First-principles data

SnWO5 (space group I4mm) | GGA-PBEsol | V/N 18.6 Å^3/atom
ZnSiP2 (space group P3m1) | PET-OMat-S (machine-learned potential) | V/N 19.6 Å^3/atom
AuSbSSe (space group R3m), 4 GPa | PBE+D3 | V/N 25.5 Å^3/atom
TaMoS4 (space group P-6m2) | r2SCAN+rVV10 | V/N 18.8 Å^3/atom
Mn3Co4 (space group R-3m), -2% biaxial strain in the (0001) plane | LDA | V/N 9.5 Å^3/atom
MgS (space group R3m) | r2SCAN+D3(BJ) | V/N 22.3 Å^3/atom [experiment: MgS (Fm-3m): volume 17.61 Å³/atom (diffraction)]
GaAl2B3N6 (space group Amm2) | PET-OMAD-S+D3(BJ) (machine-learned potential) | V/N 9.4 Å^3/atom
YInSnMoS8 (space group I-4m2), 4.5 GPa | PET-MAD-S 1.6 (machine-learned potential) | V/N 23.8 Å^3/atom
Ti2N2S (space group Cmc21), at 2 GPa | GGA-PBEsol | V/N 16.7 Å^3/atom
HfTiGe2 (space group Amm2), +1% biaxial strain in the (001) plane | PET-OMAD-S (machine-learned potential) | V/N 17.1 Å^3/atom
HfWMo2N4 (space group P2/m), 8 GPa | PET-MAD-S 1.6 (machine-learned potential) | V/N 10.2 Å^3/atom
NiSnNb2O8 (space group C2/m), -0.5% biaxial strain parallel to (001) | GGA-PBE | V/N 13.9 Å^3/atom
cubic perovskite KSnI3 | PET-OMat-S (machine-learned potential) | V/N 49.1 Å^3/atom
Sr2CdInBi4 (space group I-4m2) | PET-OMAD-S (machine-learned potential) | V/N 29.8 Å^3/atom
cubic BaMoO3, +3% biaxial strain parallel to (110) | MACE-MPA-0 (machine-learned potential) | V/N 14.8 Å^3/atom
cubic PdSe2 | GGA-PBE | V/N 20.5 Å^3/atom [experiment: PdSe2 (Pbca): volume 21.20 Å³/atom (diffraction)]